Calculated properties

Formula  Symmetry  Case  experiment  Theory  Remark  Result
PtGe4  P4/nbm  (100) surface, 12.0 Å film  -  PET-MAD-S 1.6 (machine-learned potential)  -  specific surface energy 0.8 J m⁻²
(100)-oriented ordered In0.2Ga0.8As surface  Imm2, #44  8.3 Å slab  -  WC  -  ionization potential 4.9 eV
CoNiAl5 intermetallic  Cm, #8  -  -  PBEsol  -  lattice parameter a 8.706 Å; lattice parameter b 2.779 Å; c 7.907 Å; volumetric mass density 4.388 g/cm^3; mean nearest-neighbor separation 2.504 Å; β (conventional cell) 92.59 °
W  Im-3m  (111) surface, 12.9 Å film  bulk W (Im-3m): band gap = 0 eV (a metal, no gap)  PBE  -  calculated bandgap 0.0 eV
barium manganese antimonide BaMn2Sb2  I4/mmm, #139  (101) facet, 8.4 Å slab  -  PBEsol  not the ground state; doubtful  DOS within ~0.2 eV of EF 0.664 states/eV per atom
titanium tantalum silicide TiTa2Si6  C222, #21  -  -  MACE-MPA-0 (machine-learned potential)  -  GH 149.0 GPa; aggregate Young's modulus Y (VRH) 365.4 GPa
(010)-oriented nitrate of potash phase IV surface  -  7.9 Å slab  -  HSE06  -  electron affinity χ 3.1 eV
zirconium platinum germanide ZrPtGe2  Pmn2_1, #31  (100) facet, 6.2 Å slab  -  MS2  -  electron work function 4.4 eV
ordered MgTe0.25Se0.75  P-43m, #215  -  -  r2SCAN+D3(BJ)  doubtful: it includes the strain energy of another functional's geometry  ΔHf -1.3 eV atom⁻¹
(001)-oriented rocksalt stannous telluride surface  Fm-3m, #225  15.7 Å slab  -  PET-MAD-S 1.6 (machine-learned potential)  -  specific surface energy 0.2 J m⁻²
NaBiS2  R-3m  (11-20) surface, 8.0 Å film  -  r2SCAN+D3(BJ)  -  ionization potential 4.9 eV
Pt7Au intermetallic  Fm-3m, #225  Pd_Pt (next to 2 Au and 10 Pt), doped with 14.3% palladium  -  LDA  doubtful  DOS within ~0.4 eV of EF 1.314 states/eV per atom
TaNb3CN3  P4mm, #99  -  -  r2SCAN  -  DOS within ~0.4 eV of EF 0.401 states/eV per atom
(010)-oriented α-elemental gallium surface  -  3.8 Å slab  -  LDA  doubtful  DOS within ~0.2 eV of EF 0.390 states/eV per atom
Ag2TlInI4  I422  -  -  HSEsol  doubtful: it includes the strain energy of another functional's geometry  ΔE_mix vs. I4/mcm AgTlI2 and I4/mcm AgInI2 0.396 meV atom⁻¹
zirconium titanium carbide ZrTi2C3  P-3m1, #164  B_C (next to 3 Ti and 3 Zr), 1/12 substitution  -  optB88-vdW  doubtful: it includes the strain energy of another functional's geometry  substitution energy E_sub 1.2 eV
LaBC  I4mm, #107  V_B (q = 0), pure-element reservoirs, 24-atom supercell  -  r2SCAN  -  E_f 0.9 eV
ordered WS1.25Se0.75  P3m1, #156  Ta_W (site 4 of 4), 1/12 substitution  -  LDA  doubtful: it includes the strain energy of another functional's geometry  substitution energy E_sub -0.7 eV
(0001)-oriented 4H-germanium surface  -  H-capped slab of thickness 6.6 Å  -  PBEsol+D3(BJ)+SOC  -  electron affinity χ 3.9 eV
GeSi2N4  P2_1/m, #11  Al_Si (site 2 of 2), 1/8 substitution  -  HSEsol  -  calculated maximum gap around the Fermi energy 4.198 eV; calculated ε(lowest unoccupied) − ε(highest occupied) 0.000 eV; total spin moment per cell 1 μ_B; max. atomic spin moment ms 0.268 μ_B
(111)-oriented fluorite-type cobalt disilicide surface  Fm-3m, #225  18.6 Å slab  CoSi2 (Fm-3m): work function = 4.55 eV (polycrystal)  LDA  -  electron work function 5.3 eV
C15 ZrFe2  -  -  ordered moment = 1.56 μB (MgCu2 type, for Fe)  PBE  -  DOS within ~0.4 eV of EF 0.843 states/eV per atom; spin polarisation of the electronic states near the Fermi level -12.95 %; max. atomic spin moment ms 1.793 μ_B
GeBiSbTe4  R3m, #160  -  -  r2SCAN+rVV10  -  ΔHf -0.2 eV atom⁻¹
sodium copper fluoride Na3Cu2F5  I4/mmm, #139  (110) facet, 7.1 Å slab  -  PBEsol  -  mean nearest-neighbor separation 2.053 Å; film thickness (nucleus to nucleus) 5.788 Å; shortest interatomic distance 1.907 Å
Ge2NBr  Pmn2_1, #31  sheet, number of layers: 1  -  LDA  doubtful  directionally averaged hole effective mass (harmonic mean) 0.614 m₀
dizirconium silicide  I4/mcm, #140  -  -  RPBE  -  DOS within ~0.2 eV of EF 0.527 states/eV per atom
MnP  -  (100) film, about 8 Å thick, with B for the outermost P  -  PBE  -  electron work function 4.8 eV
Ti2NBr  P-6m2  under -1% of biaxial strain in the (0001) plane (on the ordered crystal's own axes)  -  PBEsol  -  lattice parameter a 3.035 Å; c 6.491 Å
CdHg4S5  R3m  (11-20) surface, 6.2 Å film  -  MACE-MPA-0 (machine-learned potential)  -  specific surface energy 0.2 J m⁻²
(010)-oriented ordered In0.75Ga0.25P surface  Cm, #8  10.2 Å slab  In0.75Ga0.25P (P63mc): band gap = 1.6 eV (nanostructure, 10 K, photoluminescence assigned to band-to-band emission)  HSE06@PBE  -  calculated bandgap 2.0 eV
BeGeAsP  Pm  -  -  WC  -  DOS within ~0.4 eV of EF 0.058 states/eV per atom
(11-20)-oriented magnesium germanium nitride surface  R3m, #160  8.0 Å slab  -  PBEsol  -  electron affinity χ 4.3 eV